Simulation summary

r2SCAN gives AsMnNU (P4/nmm) a volume of 17.2 Å³/atom.
r2SCAN gives Ba4Bi3LiO12 (Im-3m) a mean Bader basin volume (Li) of 3.5 Å³, a mean Bader basin volume (Ba) of 23.4 Å³, a mean Bader basin volume (Bi) of 11.9 Å³ and a mean Bader basin volume (O) of 14.5 Å³.
r2SCAN predicts that CaS4Zr2 (Cmcm) has a field gradient Vzz (Ca) of 2.81 ×10²¹ V/m², a field gradient's asymmetry (Ca) of 0.60, a quadrupole coupling size (Ca) of 2.77 MHz, a highest NQR line (Ca) of 0.571 MHz, a field gradient Vzz (Zr) of -2.54 ×10²¹ V/m² and a field gradient's asymmetry (Zr) of 0.28.
r2SCAN gives BaCa2LaRh (P4/mmm) a magnetisation of 0.031 T and a spin polarisation at Fermi level of -27 %.
r2SCAN gives Ga2MgP2 (P6_3/mmc) a bulk modulus of 77 GPa.
r2SCAN predicts that CuMgO2 (P2_1/m) has a net moment of 0.00 μB/atom.
r2SCAN+rVV10 predicts that Na2CaMgBi2 (Pmc21) has a quadrupole coupling size (Mg) of 3.99 MHz and a highest NQR line (Mg) of 1.07 MHz.
r2SCAN predicts that V2MoRh (Cmcm) has a nearest neighbours (V–Mo) of 2.58 Å and a nearest neighbours (V–Rh) of 2.59 Å.
r2SCAN+rVV10 shifted to the HSE06 gap gives C4H6F4Li2N2O11S4 (P-1) a refractive index at long wavelengths of 1.53, an electronic permittivity of 2.35, a refractive index at 589 nm of 1.55, a birefringence at long wavelengths of 0.064, a birefringence at 589 nm of 0.067 and a Abbe number of 65.
r2SCAN predicts that Ni6SiY12 (Im-3) has an elastic constant (C11) of 96.4 GPa, an elastic constant (C12) of 42.8 GPa and an elastic constant (C44) of 23.6 GPa.
HSE06 gives CoFFeO4P (Cc) a computed least direct gap of 3.57 eV.
r2SCAN gives AmB2Pt6 (P6/mmm) a mean Bader charge (Am) of 1.56 e, a mean Bader charge (Pt) of -0.43 e and a mean Bader charge (B) of 0.50 e.
r2SCAN predicts that PdSc3 (Pnma) has a mean Bader basin volume (Sc) of 15.4 Å³ and a mean Bader basin volume (Pd) of 37.1 Å³.
r2SCAN predicts that AlIr3Si4Y2 (P-4m2) has an absorption of a small sphere in water (400 to 700 nm) of 20 μm²/μm³ and an absorption of a small sphere in water (700 to 1350 nm) of 6.2 μm²/μm³.
r2SCAN predicts that TiRhIr2 (P4/mmm) has a mean Bader charge (Ti) of 1.62 e, a mean Bader charge (Rh) of -0.32 e and a mean Bader charge (Ir) of -0.65 e.
r2SCAN gives Y2NiPt3Ga2 (P3m1) an electrons per atom (filled shells, Ga 4s) of 1.2, a band centre from the Fermi level (filled shells, Ga 4s) of -7.11 eV, an electrons per atom (filled shells, Ga 4p) of 2.3 and a band centre from the Fermi level (filled shells, Ga 4p) of -3.49 eV.
r2SCAN predicts that CaNi2Y (Amm2) has an interband ε2 (3 eV) of 12 and an interband ε2 (5 eV) of 3.7.
r2SCAN+rVV10 gives Cl4F2K2Sn (C2/m) an electrons per atom (filled shells, Cl 3p) of 5.5, a band centre from the valence band top (filled shells, Cl 3p) of -1.32 eV, an electrons per atom (filled shells, F 2p) of 5.6 and a band centre from the valence band top (filled shells, F 2p) of -2.76 eV.
r2SCAN+rVV10 shifted to the HSE06 gap gives PtS2 (P2_1/c) a computed onset above band gap of 0.19 eV, an onset of direct absorption at 10 per μm of 3.03 eV, a direct absorption at 589 nm of 0.00 per μm and an efficiency of an ideal solar cell 0.5 μm thick by direct absorption of 9.9 %.
r2SCAN+rVV10 predicts that Ag2RaS4Sn (I222) has a band centre from the valence band top (filled shells, S 3p) of -3.38 eV.
r2SCAN predicts that paracelsian (Al2BaO8Si2) has a volume of 14.4 Å³/atom. As measured, it has a volume of 14.31 Å³/atom (diffraction).
r2SCAN gives CGaTaTi (P6_3mc) a reflectance (450 nm) of 50 %, a reflectance (550 nm) of 46 %, a reflectance (633 nm) of 49 % and a reflectance (650 nm) of 50 %.
r2SCAN predicts that Ga4Ru3Y2 (Fmmm) has a nearest neighbours (Ru–Ga) of 2.59 Å and a nearest neighbours (Y–Ga) of 3.11 Å.
r2SCAN predicts that Al2Au2Eu (P4/nmm) has an electrons per atom (filled shells, Eu 5d) of 1.8, a band centre from the Fermi level (filled shells, Eu 5d) of -2.85 eV, an electrons per atom (filled shells, Eu 4f) of 6.8, a band centre from the Fermi level (filled shells, Eu 4f) of -0.31 eV, an electrons per atom (filled shells, Au 5d) of 9.6 and a band centre from the Fermi level (filled shells, Au 5d) of -5.39 eV.